First-principles data

Calculations on arsenic on the nitrogen site (site 1 of 2) in beta-Cr2N [P-31m, No. 162] (16.7% As doping) with optB88-vdW yield a density of states within about 0.4 eV of the Fermi energy of 1.020 states/eV per atom. With r²SCAN, we obtain for a Mg5Bi(10-10) slab [P-62m, No. 189] (19.2 Å thick film) a work function φ of 3.51 eV. Calculations on Ag3Cu2 [P4/mmm, No. 123] with EAM (force field) yield a Voigt–Reuss–Hill shear modulus of 36.70 GPa, an aggregate Young's modulus Y (VRH) of 100.2 GPa, a C11 of 189.6 GPa, a C12 of 77.48 GPa, a C13 of 112.7 GPa and a C33 of 132.9 GPa. Calculations on Pt2Pd5 [C2/m, No. 12] with HSE yield a calculated band gap Eg of 0.00 eV. Calculations on a CoPt3Ni2(1 0 0) slab [C2/m, No. 12] (19.4 Å thick film) with PBEsol+SOC yield a work function φ of 5.35 eV. Calculations on LaCeCuO4 [Cmcm, No. 63] with MACE-MPA-0 (machine-learned potential) yield an atomic volume of 14.0 A^3/atom. Calculations on Ba4As2S [Fd-3m, No. 227] with PBEsol+D3(BJ) yield a mh* (harmonic average over directions) of 1.272 mₑ. With GGA-PBEsol, we obtain for the (110) surface of InSn2Sb [I-42d] (7.0 Å film) a density of states within about 0.2 eV of the Fermi energy of 0.236 states/eV per atom. With HSE, we obtain for silicon on the aluminum site (next to 2 P and 2 Sb) in Al3P2Sb [I-4m2, No. 119] (1 of 15 replaced) (remark: doubtful: it includes the strain energy of another functional's geometry) a ΔE_sub of 2.03 eV. Calculations on a neutral native oxygen interstitial in Cu2AsO4 [I41/amd, No. 141] (28-atom supercell, referenced to the pure elements) with r²SCAN+D3(BJ)-ATM (remark: doubtful: it includes the strain energy of another functional's geometry) yield a formation energy of 0.70 eV. Calculations on the (010) surface of MgZn3S4 [Cm] (3.8 Å film) with HISS yield an ionization potential (IP) of 7.48 eV. Calculations on a HfGaAl(1 0 0) slab [P4/nmm, No. 129] (9.6 Å thick film) with HSE yield a calculated band gap Eg of 0.00 eV. With HSE, we obtain for an InAl5(1 1 0) slab [P4/mmm, No. 123] (6.3 Å thick film) a calculated band gap Eg of 0.00 eV. Calculations on a WPtNi2(1 0 0) slab [I-4m2, No. 119] (5.5 Å thick film) with vdW-DF-C09 yield a density of states within about 0.2 eV of the Fermi energy of 1.035 states/eV per atom. With r²SCAN, we obtain for iron on the iridium site (4-fold site) in Hf3Ir5B2 [P4/mbm, No. 127] (1 of 20 replaced) a density of states within about 0.4 eV of the Fermi energy of 0.277 states/eV per atom. Calculations on a L12 FePd3(3 1 1) slab (3.5 Å thick film) with AM05 yield a net spin moment of 1.07 μB/atom. Calculations on a BeZnTe2(11-20) slab [P3m1, No. 156] (6.2 Å thick film) with PBEsol+D3(BJ) yield an electron affinity (EA) of 3.85 eV. With GGA-PBEsol, we obtain for Sc2Co3Ge [P63/mmc, No. 194] a crystallographic density Dx of 6.966 g cm⁻³, a ⟨dNN⟩ of 2.503 Å, a unit-cell parameter a of 4.972 Å, a lattice constant c of 7.558 Å and an average bond length from Sc to its 16 closest atoms of 2.875 Å. Calculations on nickel on the rhodium site in Nb2IrRh [P4/mmm, No. 123] (12.5% Ni doping) with r²SCAN yield a unit-cell parameter a of 4.027 Å, a lattice constant c of 3.860 Å, a mean dopant-site bond length (CN = 12) of 2.785 Å and a relative change in volume per atom of -0.585 %. With GGA-PBEsol, we obtain for the neutral yttrium vacancy (18-fold site) in YCo3Ga2 [P6/mmm, No. 191] (supercell size: 36 atoms) a mean outward displacement of first-shell atoms from the defect site of -0.034 Å and a greatest distance moved by any host atom of 0.185 Å. With r²SCAN, we obtain for Al3AsSb2 [P63mc, No. 186] a unit-cell parameter a of 4.238 Å and a lattice constant c of 20.99 Å. With GGA-PBEsol, we obtain for Ni substituting for Pt (6-fold site) in Pt3Se4 [I41/amd] (1 in 12) a density of states within about 0.4 eV of the Fermi energy of 0.390 states/eV per atom. With GGA-PBEsol, we obtain for the (110) surface of Ru2CoCuAl4 [P4mm] (4.2 Å film) (remark: doubtful) a net spin moment of 0.11 μB/atom. With HSE, we obtain for the neutral nickel vacancy in Rh5PtNi2 [I4/mmm, No. 139] (supercell size: 32 atoms) (remark: doubtful: the run may have ended in a false, metastable or unconverged electronic or spin state) a net spin magnetic moment per cell of 19.8 μ_B and a highest spin moment of any atom of 1.371 μ_B. As measured, Sr3V2O8 (R-3m) has a band gap of 3.45 eV (powder, 295 K, UV-visible diffuse reflectance). With DD-r²SCANH, we obtain for Sr3V2O8 [R-3m, No. 166] a calculated max. energy gap near EF of 6.799 eV and a calculated highest occupied to lowest unoccupied eigenvalue gap of 6.799 eV. Calculations on In3Al3GaP2As5 [Cm, No. 8] with HSE yield an atomic volume of 24.4 A^3/atom. With HSE, we obtain for a Sr2Ga2Ge(0 0 1) slab [C2/m, No. 12] (10.5 Å thick film) (remark: doubtful: it includes the strain energy of another functional's geometry) a surface energy γ of 0.66 J/m². Calculations on the neutral tellurium vacancy (site 3 of 3) in Hf2TiSe3Te3 [P3m1, No. 156] (36-atom supercell, referenced to the pure elements) with rVV10 yield a formation energy of 2.44 eV. Calculations on an IrRhZnAl(1 1 0) slab [F-43m, No. 216] (10.5 Å thick film) with vdW-DF3-opt2 (remark: doubtful: it includes the strain energy of another functional's geometry) yield a surface energy γ of 2.27 J/m². Calculations on Rb3K2CuAsP [R3m, No. 160] with HSE yield an atomic volume of 32.4 A^3/atom. With r²SCAN+SOC, we obtain for a VMo2(0 0 1) slab [Cmcm, No. 63] (13.0 Å thick film) a surface energy γ of 3.01 J/m². Calculations on gallium on the tin site in Sc2Pd2Sn [P4/mbm, No. 127] (1 of 6 replaced) with r²SCAN yield a ΔE_sub of 0.39 eV.